Calculated properties

* tetragonal Cs2CeCl6 (dicesium cerium hexachloride) (space group I4/m): DFT-PBE cell volume per atom 37.1 A^3/atom; vs experimental value: Cs2CeCl6 (P-3m1): volume = 32.48 Å³/atom (diffraction)
* tetragonal ordered ZnTe0.8S0.2 (space group I-4m2): DFT-r2SCAN ε_elec from r2SCAN 7.45
* orthorhombic MnK2P2O7 (space group Pmmn): r2SCAN+U density ρ 2.20 g cm⁻³, decomposition energy (negative if stable) 75 meV per atom
* cubic PuInBa2O6 (space group Fm-3m): DFT-r2SCAN O2 release energy 5.86 eV per molecule, mass loss as O2 in the first decomposition step 1.1 %
* cubic HgRbCl3 (space group Pm-3m): DFT-r2SCAN magnetization M 0.00 μ_B/atom
* orthorhombic ZnK3PH2 (space group Imm2): r2SCANh magnetization M 0.00 μ_B/atom
* rhombohedral Zr3GdCaN5 (space group R3m): DFT-r2SCAN (remark: the magnetic order is undecided) magnetization M 0.70 μ_B/atom
* K6Sb7As7 (space group P3): DFT-PBE magnetization M 0.00 μ_B/atom
* alpha-diiron trioxide: DFT-HSE06 ΔH_f -1.76 eV atom⁻¹; vs experimental value: formation enthalpy = -823 kJ/mol (298 K)
* orthorhombic Ba(OH)2·H2O (space group Pmc21): DFT-PBE density ρ 3.47 g cm⁻³, E_coh per atom 4.02 eV atom⁻¹; vs experimental value: Ba(OH)2(H2O) (phase not stated): density = 3.743 g/cm³ (298 K)
* CeRhZn (space group Pnma), no spin: DFT-r2SCAN ΔH_f -0.69 eV atom⁻¹
* orthorhombic PtBa (space group Pnma): DFT-r2SCAN magnetization M 0.00 μ_B/atom